First-principles data

Crystal & Symmetry & Case & experiment & Theory & Remark & Result \\
\hline
MnCO₃ (manganous carbonate) & #13 & - & MnCO3 (calcite, R-3c): ordered moment 5 μB (for Mn) & HSE06 & not the ground state & theoretical widest gap near the Fermi level 4.767 eV; theoretical gap between filled and empty levels 4.767 eV; largest spin moment on one atom 4.460 μB \\
MnN₂Sc₆Zn & #155 & - & - & HSE06 & - & theoretical band gap 0.00 eV \\
CoRhSi₂Sr & #119 & (100)-oriented surface, 4.0 Å slab & - & r²SCAN & - & work function 3.76 eV \\
SiSbTe3 & R-3 & sheet, 4 layers & bulk SiSbTe3 (R-3): band gap 0.6 eV (powder, optical absorption edge) & optPBE-vdW & - & theoretical band gap 0.58 eV \\